HSE06@PBE gives a GeSSeSn(11-20) slab (#160) (d_slab = 4.0 Å) a theoretical lowest direct band-gap energy E_dir of 2.067 eV.
Experiment gives bulk CdSe (P63mc) a band gap of 1.8 eV (295 K). DFT (LDA) gives the (11-20) surface of wurtzite CdSe (P63mc) (4.3 Å film) a theoretical lowest direct band-gap energy E_dir of 2.027 eV.
r2SCAN+rVV10 gives a freestanding sheet of sodium lithium niobium bromide (NaLiNb2Br12) (#7) (2-layer-thick film) a theoretical lowest direct band-gap energy E_dir of 1.640 eV.
DFT-PBEsol predicts that the (100) surface of Lu4S5O (C2) (4.9 Å film) has a theoretical lowest direct band-gap energy E_dir of 2.139 eV.
In the lab, TiO2 (anatase, I41/amd) shows a smallest direct gap of 3.5 eV. revTPSS gives titanium dioxide-II a theoretical lowest direct band-gap energy E_dir of 2.825 eV.
In the lab, MgZnO2 (alloy, P63mc) shows a band gap of 4.5 eV (film). DFT-PBE predicts that the (11-20) surface of MgZnO2 (R3m) (8.2 Å film) has a theoretical lowest direct band-gap energy E_dir of 2.010 eV.
Experiment gives bulk CuInTe2 (chalcopyrite, I-42d) a band gap of 0.96 eV (300 K). hybrid DFT (HSE06) gives a chalcopyrite-type copper indium telluride(110) slab (d_slab = 4.3 Å) a theoretical lowest direct band-gap energy E_dir of 1.857 eV.
DFT (r2SCAN) predicts that the (11-20) facet of gallium aluminum phosphide (GaAl2P3) (#156) (d_slab = 5.8 Å) has a theoretical lowest direct band-gap energy E_dir of 0.864 eV.
Experiment gives GaP0.5As0.5 (alloy, F-43m) a smallest direct gap of 2.04 eV (polycrystal, 1e+17 carriers per cm³, 300 K, electroreflectance). PBE+D3(BJ)+SOC gives CuPt-ordered AsGa2P (#160) a theoretical lowest direct band-gap energy E_dir of 0.678 eV.
HSE06@PBE predicts that a (100)-oriented film of magnesium zinc oxide (Mg4ZnO5) (approx. thickness: 13 Å, orientation: {211} (parent cubic basis), substitution: Sn for outermost Mg) has a theoretical lowest direct band-gap energy E_dir of 2.721 eV.
Experiment gives bulk C (diamond, Fd-3m) a smallest direct gap of 7.3 eV (298 K). vdW-DF2 predicts that the (110) surface of C (Fd-3m) (13.8 Å film, hydrogen-capped) has a theoretical lowest direct band-gap energy E_dir of 2.873 eV.
In the lab, bulk LuN (Fm-3m) shows a smallest direct gap of 1.55 eV (optical absorption edge). HSE06+D3(BJ) gives a NaCl-type lutetium nitride(001) slab (d_slab = 11.9 Å) a theoretical lowest direct band-gap energy E_dir of 1.139 eV.
In experiments on SiC (3C, F-43m), the smallest direct gap is 6.0 eV (298 K). WC predicts that 2H-silicon carbide (#186) has a theoretical lowest direct band-gap energy E_dir of 3.844 eV.
Measurements on bulk WMoSe4 (alloy, P63/mmc) find a smallest direct gap of 1.56 eV (optical absorption at room temperature). HSE06@PBE predicts that a freestanding sheet of tungsten molybdenum selenide (WMoSe4) (#59) (2-layer-thick film) has a theoretical lowest direct band-gap energy E_dir of 1.798 eV.
r2SCAN+rVV10 gives a freestanding sheet of MoSeTe (#186) (2-layer-thick film) a theoretical lowest direct band-gap energy E_dir of 0.648 eV.
PBE0@PBE predicts that a freestanding sheet of GaInSSe (#160) (2-layer-thick film) has a theoretical lowest direct band-gap energy E_dir of 2.679 eV.
When bulk ZnO (wurtzite, P63mc) is measured, the band gap is 3.37 eV (bulk). HSE06@PBE gives a wurtzite zinc oxide(10-10) slab (d_slab = 8.4 Å) a theoretical lowest direct band-gap energy E_dir of 2.680 eV.
In experiments on InTe (I4/mcm), the band gap is 0.22 eV (polycrystal, optical absorption). PBE0@PBE gives InTe (R3m) a theoretical lowest direct band-gap energy E_dir of 1.166 eV.
HSE06@PBE gives indium gallium selenide (InGaSe2) (#186) a theoretical lowest direct band-gap energy E_dir of 1.062 eV.
HSEsol predicts that the (001) surface of HfGeO4 (P2/c) (9.9 Å film) has a theoretical lowest direct band-gap energy E_dir of 4.289 eV.
DFT-PBEsol predicts that Ge3STe2 (Cm) has a theoretical lowest direct band-gap energy E_dir of 0.433 eV.
B3LYP predicts that a freestanding sheet of zinc tin oxide (ZnSn3O4) (#107) (2-layer-thick film) has a theoretical lowest direct band-gap energy E_dir of 3.314 eV.
PBE+D3(BJ) predicts that a freestanding sheet of Janus SSeSn (#156) (4-layer-thick film) has a theoretical lowest direct band-gap energy E_dir of 0.818 eV.
HSEsol predicts that the (010) surface of Y2ScGaN4 (Cm) (8.1 Å film) has a theoretical lowest direct band-gap energy E_dir of 1.441 eV.
revTPSS predicts that the (001) facet of silver tungsten oxide (Ag4WO4) (#139) (d_slab = 9.7 Å) has a theoretical lowest direct band-gap energy E_dir of 1.449 eV.
In the lab, bulk CdZnSe2 (alloy, F-43m) shows a band gap of 2.1 eV (experimental value quoted from Adachi's 2009 compilation). DFT (r2SCAN) predicts that the (11-20) facet of cadmium zinc selenide (CdZnSe2) (#160) (d_slab = 8.3 Å) has a theoretical lowest direct band-gap energy E_dir of 2.034 eV.
When bulk WMoS4 (alloy, P63/mmc) is measured, the smallest direct gap is 1.92 eV (80 K, reflectance). PBE0@PBE predicts that a freestanding sheet of tungsten molybdenum sulfide (WMoS4) (#51) (2-layer-thick film) has a theoretical lowest direct band-gap energy E_dir of 2.892 eV.
hybrid DFT (HSE06) gives a C2SiTi(11-20) slab (#156) (d_slab = 4.9 Å) a theoretical lowest direct band-gap energy E_dir of 1.294 eV.
hybrid DFT (HSE06) predicts that the (110) surface of In2NP (Pmc21) (16.6 Å film) has a theoretical lowest direct band-gap energy E_dir of 1.095 eV.
In the lab, CdSnO3 (Pnma) shows a band gap of 3.0 eV (powder). HSE06@PBE predicts that cadmium metastannate (#12) has a theoretical lowest direct band-gap energy E_dir of 2.289 eV.
DFT-PBE gives an AsBrCd2(11-20) slab (#156) (d_slab = 6.7 Å) a theoretical lowest direct band-gap energy E_dir of 1.111 eV.
LAK gives a bismuth antimonide(11-20) slab (#160) (d_slab = 6.7 Å) a theoretical lowest direct band-gap energy E_dir of 0.303 eV.